r²SCAN run on TmCoGe2 (Cmcm), (111) surface, no spin finished: electron work function = 4.04 eV
r²SCAN run on SnMg2N (No. 194) finished: formation energy from the elements = -0.57 eV/atom
r²SCAN run on CsMn2P2 (I4/mmm) finished: maximum local magnetic moment = 3.50 μB, Js = 0.00 T, abs(P(EF)) = 0.00 %, lowest energy among non-FM spin configurations, referenced to FM = -259 meV per magnetic atom; vs experiment: ordered moment = 2.94 μB (for Mn, 3.5 K, neutron powder diffraction)
r²SCAN run on MgTiPt2 (P4/mmm), (110) surface finished: surface formation energy = 1.85 J m⁻²